{"compound": "TaRb2SI5", "space_group": "#107", "method": "rev-vdW-DF2", "remark": "without LO-TO splitting", "highest zone-center phonon frequency [cm-1]": 468}
{"compound": "Co4RhNb", "space_group": "#216", "method": "HSE06 hybrid DFT", "remark": "doubtful: the run may have ended in a false, metastable or unconverged electronic or spin state; without LO-TO splitting", "highest zone-center phonon frequency [cm-1]": 374}
{"compound": "MgZr2Rh", "space_group": "P4mm", "system": "at 1.5 GPa", "method": "HSE06 hybrid DFT", "remark": "without LO-TO splitting", "highest zone-center phonon frequency [cm-1]": 292}
{"compound": "SbGa3Se4Te2", "space_group": "#8", "method": "HSE06 hybrid DFT", "remark": "without LO-TO splitting", "highest zone-center phonon frequency [cm-1]": 270}
{"compound": "Ti2VCN2", "space_group": "Cm", "method": "PET-OMat-S (machine-learned potential)", "remark": "without LO-TO splitting", "highest zone-center phonon frequency [cm-1]": 643}
{"compound": "Mg3CaSb2N6", "space_group": "#1", "method": "PET-OMat-S (machine-learned potential)", "remark": "without LO-TO splitting", "highest zone-center phonon frequency [cm-1]": 737}
{"compound": "Al2PtNi", "space_group": "#123", "system": "ε_[001] = -1.6%, uniaxial", "method": "rVV10", "remark": "without LO-TO splitting", "highest zone-center phonon frequency [cm-1]": 322}
{"compound": "Sr2N2F", "space_group": "#15", "method": "HSE06 hybrid DFT", "remark": "without LO-TO splitting", "highest zone-center phonon frequency [cm-1]": 1284}
{"compound": "Pd2AuIn4", "space_group": "C2/m", "system": "+3% shear strain between [010] and [001]", "method": "r2SCAN meta-GGA", "remark": "doubtful: the k-mesh, or the interpolation on it, may be too coarse; without LO-TO splitting", "highest zone-center phonon frequency [cm-1]": 167}
{"compound": "CuAlTe2", "space_group": "Pm", "system": "at 2 GPa", "method": "r2SCAN+D3(BJ)", "remark": "without LO-TO splitting", "highest zone-center phonon frequency [cm-1]": 361}
{"compound": "InSbSeTe2", "space_group": "C2/m", "system": "+3% uniaxial strain along [010], other dimensions held", "method": "r2SCAN+D3(BJ)", "remark": "without LO-TO splitting", "highest zone-center phonon frequency [cm-1]": 181}
{"compound": "Heusler MnCo2Sb", "system": "1.5 GPa", "method": "r2SCAN meta-GGA", "remark": "without LO-TO splitting", "highest zone-center phonon frequency [cm-1]": 244}
{"compound": "B7N4P3", "space_group": "#119", "method": "PET-OMat-S (machine-learned potential)", "remark": "without LO-TO splitting", "highest zone-center phonon frequency [cm-1]": 1031}
{"compound": "In2Cd2Ag2TeSe5", "space_group": "#1", "system": "lattice parameters set to Ag2Zn2In2TeSe5 values", "method": "PET-OMat-S (machine-learned potential)", "remark": "without LO-TO splitting", "highest zone-center phonon frequency [cm-1]": 226}
{"compound": "AgBiOSe", "space_group": "P4/nmm", "system": "-3% biaxial strain in the (110) plane", "method": "GGA-PBEsol", "remark": "without LO-TO splitting", "highest zone-center phonon frequency [cm-1]": 437}
{"compound": "CuO", "space_group": "P42/mmc", "method": "GGA-PBEsol", "remark": "without LO-TO splitting", "highest zone-center phonon frequency [cm-1]": 543, "experiment": "CuO (monoclinic (tenorite), C2/c): highest zone-centre phonon = 625 cm⁻¹ (powder, 300 K, Raman spectroscopy)"}
{"compound": "GaGeP", "space_group": "#156", "method": "GGA-PBEsol", "remark": "without LO-TO splitting", "highest zone-center phonon frequency [cm-1]": 369}
{"compound": "VTiCN", "space_group": "R3m", "system": "at 7.5 GPa", "method": "HSE06 hybrid DFT", "remark": "without LO-TO splitting", "highest zone-center phonon frequency [cm-1]": 758}
{"compound": "Ca4As2ClI", "space_group": "#166", "method": "r2SCAN+D3(BJ)-ATM", "remark": "without LO-TO splitting", "highest zone-center phonon frequency [cm-1]": 244}
{"compound": "MgGeN2", "space_group": "P63/mmc", "method": "GGA-PBEsol", "remark": "without LO-TO splitting", "highest zone-center phonon frequency [cm-1]": 1004}
{"compound": "Al2V2Zr", "space_group": "#127", "method": "MACE-MPA-0 (machine-learned potential)", "remark": "without LO-TO splitting", "highest zone-center phonon frequency [cm-1]": 375}
{"compound": "MgVO3", "space_group": "Cmcm", "system": "-3% uniaxial strain along [001]", "method": "HSE06 hybrid DFT", "remark": "without LO-TO splitting", "highest zone-center phonon frequency [cm-1]": 1019}
{"compound": "Ge2BiSbTe5", "space_group": "Cm", "method": "GGA-PBEsol", "remark": "without LO-TO splitting", "highest zone-center phonon frequency [cm-1]": 162}
{"compound": "Co3Ga2B2", "space_group": "Cmmm", "system": "on the lattice of Co3Al2B2", "method": "r2SCAN meta-GGA", "remark": "without LO-TO splitting", "highest zone-center phonon frequency [cm-1]": 915}
{"compound": "Cd2RuHf3", "space_group": "#123", "method": "PET-OMat-S (machine-learned potential)", "remark": "without LO-TO splitting", "highest zone-center phonon frequency [cm-1]": 164}
{"compound": "Na2POF5", "space_group": "#44", "method": "GGA-PBEsol", "remark": "without LO-TO splitting", "highest zone-center phonon frequency [cm-1]": 1050}
{"compound": "Ca2Au2PBi", "space_group": "#156", "system": "4 GPa", "method": "r2SCAN meta-GGA", "remark": "without LO-TO splitting", "highest zone-center phonon frequency [cm-1]": 231}
{"compound": "Pb4SiGe3", "space_group": "#25", "method": "GGA-PBEsol", "remark": "without LO-TO splitting", "highest zone-center phonon frequency [cm-1]": 390}
{"compound": "BiPbPtO6", "space_group": "#149", "system": "(0001) plane strained biaxially by -1.2%", "method": "r2SCAN meta-GGA", "remark": "without LO-TO splitting", "highest zone-center phonon frequency [cm-1]": 566}
{"compound": "CuGeBi", "space_group": "F-43m", "method": "PET-OMat-S (machine-learned potential)", "remark": "without LO-TO splitting", "highest zone-center phonon frequency [cm-1]": 124}
{"compound": "CsClF2", "space_group": "R-3m", "method": "PET-MAD-S 1.6 (machine-learned potential)", "remark": "without LO-TO splitting", "highest zone-center phonon frequency [cm-1]": 446}
{"compound": "SrTe", "space_group": "#194", "system": "4.5 GPa", "method": "optB88-vdW", "remark": "without LO-TO splitting", "highest zone-center phonon frequency [cm-1]": 183}